## V2AlN (space group P63/mmc, No. 194)
DFT (r2SCAN) results
density: 5.168 g/cm³
mean distance to the nearest neighbour: 2.172 Å
lattice constant a: 2.838 Å
lattice constant c: 13.17 Å
mean distance from the V site to its 3 nearest neighbours: 1.994 Å

## BaCu2GaS4 (space group I-42m, No. 121)
DFT (r2SCAN) results
volume: 21.1 Å³/atom

## Zr4N (space group Pm-3m)
LDA (VWN) results
density of states within about 0.2 eV of the Fermi level: 0.832 states/eV per atom

## PdTa2O6 (space group Cmmm, No. 65)
DFT-PBEsol results
volume: 11.8 Å³/atom

## NpOs2Si2 (space group I4/mmm, No. 139)
DFT-PBEsol results
lattice constant a: 4.108 Å
lattice constant c: 9.620 Å
density: 13.78 g/cm³
mean distance to the nearest neighbour: 2.536 Å

## AuCu5 (space group Pmmn, No. 59), -1.5% uniaxial strain parallel to [001]
EAM (force field) results
energy relative to the unstrained cell: 1.418 meV/atom
uniaxial stress, positive in tension: -2.496 GPa

## InGa2AlP2N2 (space group P2, No. 3), -2% uniaxial strain parallel to [010]
PET-MAD-S 1.6 (machine-learned potential) results
volume: 16.3 Å³/atom

## Lu2ZnNi2 (space group Immm, No. 71), -4.5% uniaxial strain parallel to [100]
DFT-PBEsol results
density of states within about 0.2 eV of the Fermi level: 0.740 states/eV per atom
energy relative to the unstrained cell: 12.19 meV/atom
uniaxial stress, positive in tension: -4.478 GPa

## LuSiO (space group R-3m, No. 166)
r²SCAN-L results
mean electron mass: 0.79 m_e

## Rh5Co (space group P-3m1, No. 164), ε_biax = +1% in the (0001) plane
DFT (r2SCAN) results
net moment: 0.46 μB/atom

## PbSi5CGe5 (space group P3m1)
MS0 results
volume: 20.6 Å³/atom

## AgCu2Sn5 (space group Cm)
PET-OMat-S (machine-learned potential) results
remark: doubtful: it relaxed to a cell whose proportions differ from the given one's by over 8%
volume: 22.4 Å³/atom

## silver indium selenide (space group Fd-3m, No. 227)
DFT (r2SCAN) results
density: 7.011 g/cm³
mean distance to the nearest neighbour: 2.808 Å
lattice constant a: 11.30 Å
measured: AgInSe2 (chalcopyrite, I-42d): density = 5.81 g/cm³ (X-ray)

## CoCrS2Br2, sheet, +2% uniaxial strain along a shortest lattice vector, other dimensions held
DFT (LDA) results
ionization energy: 5.76 eV

## NaLi3O4 (space group P1, No. 1), ordered, space group P1
SevenNet-0+D3(BJ) (machine-learned potential) results
remark: doubtful: a label or description may not fit the structure that was computed
energy of formation: -1.38 eV/atom

## CuInI4 (space group C2/m, No. 12)
DFT (r2SCAN) results
remark: doubtful: it includes the strain energy of another functional's geometry
energy of formation: -0.59 eV/atom

## GeC (space group P3m1)
PET-OMat-S (machine-learned potential) results
volume: 13.1 Å³/atom

## Sr2Cu2MgO2Se2 (space group I4/mmm)
DD-r²SCANH results
theoretical band gap: 2.67 eV

## Pb3Sn2HgSe6 (space group C2/m)
HSE12 results
remark: doubtful
theoretical band gap: 0.69 eV

## Ca4Sn2S3O5 (space group Pm, No. 6), ε_biax = -0.5% in the (001) plane
DFT-PBEsol results
mean electron mass: 0.31 m_e

## CdPbHg4Se2Te4 (space group C2, No. 5)
DFT-PBEsol results
mean electron mass: 0.42 m_e

## Fe2NiPd (space group P4/mmm)
r²SCAN+SOC results
net moment: 1.73 μB/atom

## Ca2CrSbO6 (space group C2/m, No. 12), parallel spins
PBEsol+U results
net moment: 0.30 μB/atom
measured: Ca2CrSbO6 (P21/c): saturation moment per atom = 0.236 μB (powder, 5 K, magnetometry)

## Os4IrCoSi2 (space group P-4m2), on the lattice of Mo4IrCoSi2
hybrid DFT (HSE06) results
net moment: 0.56 μB/atom

## Zr2NbSb (space group P4/mmm, No. 123)
DFT-PBEsol results
energy of formation: -0.43 eV/atom

## La12Sn3Al (space group P4/mmm, No. 123), constrained to the La12Zn3Al lattice
DFT (LDA) results
theoretical band gap: 0.00 eV

## Cu2ZnGaTe4 (space group Fmm2, No. 42)
hybrid DFT (HSE06) results
theoretical band gap: 0.00 eV

## α-krypton difluoride (space group I4/mmm, No. 139), external pressure of 2 GPa
r²SCAN+rVV10 results
remark: doubtful
hole mass (harmonic mean over directions): 2.203 m_e

## Hf2CoPd3Ge3 (space group Amm2, No. 38)
SevenNet-l3i5 (machine-learned potential) results
remark: doubtful: it relaxed to a cell whose proportions differ from the given one's by over 8%
shear modulus (Hill average): 31.23 GPa
Young's modulus (Hill average): 87.70 GPa
Poisson's ratio (Hill average): 0.404
longitudinal speed of sound in a polycrystal: 4.237 km/s
transverse speed of sound in a polycrystal: 1.698 km/s
elastic Debye temperature: 226.1 K

## Ti6CoAg (space group I4/mmm)
DFT-PBEsol results
lowest optical phonon at the zone centre (negative if imaginary): 109.5 cm⁻¹

## Pd2CuSn (space group P4/mmm)
DFT (LDA) results
theoretical band gap: 0.00 eV

## CsKTeF6 (space group P312), +1.2% shear strain between [0001] and [11-20]
hybrid DFT (HSE06) results
theoretical smallest direct gap: 5.414 eV
median energy of the optical transitions: 11.98 eV
energy relative to the unstrained cell: -0.001 meV/atom
shear stress: 0.050 GPa